O3-NaScO2(11-20) (R-3m), 6.3 Å thick film / RPBE / ionization potential (IP) 4.19 eV
potassium cadmium antimonide (KCdSb) (P4/nmm), (100) facet, 19.2 Å thick film / DFT-PBEsol / ionization potential (IP) 3.26 eV
t-HfO2(100), 3.6 Å thick film / DFT-r2SCAN / ionization potential (IP) 6.43 eV
ordered Ge0.5Si0.5O2(100) (Pmn2_1), 8.4 Å thick film / DFT-PBEsol / ionization potential (IP) 6.88 eV
Sc2AlN3 (Cmc21), (100) surface, 5.3 Å film / DFT-PBEsol / ionization potential (IP) 2.90 eV
indium aluminum oxide (InAlO3) (R3c), (11-20) facet, 5.2 Å thick film / PBE+D3 / ionization potential (IP) 6.41 eV
MoSeTe (P6_3mc), two-dimensional structure, 2L / LDA+SOC (remark: doubtful) / ionization potential (IP) 4.40 eV
BAs (P3m1), two-dimensional structure, 2L / HSE06@PBE / ionization potential (IP) 5.13 eV
TiGe2O6(001) (C2), 17.6 Å thick film / LDA+U / ionization potential (IP) 8.41 eV
zinc-blende AlAs (F-43m), (110) surface, 12.2 Å film / DFT-r2SCAN / ionization potential (IP) 5.62 eV [measured: AlAs (F-43m): ionisation energy = 6 eV]
gray tin (Sn), (001) facet, H-terminated 10.0 Å slab / DFT (LDA) / ionization potential (IP) 4.99 eV
gallium selenide (GaSe) (P-6m2), two-dimensional structure, 4L / HSE06@PBE / ionization potential (IP) 5.54 eV [measured: GaSe (P-6m2): ionisation energy = 5.4 eV (ultraviolet photoemission in ultrahigh vacuum)]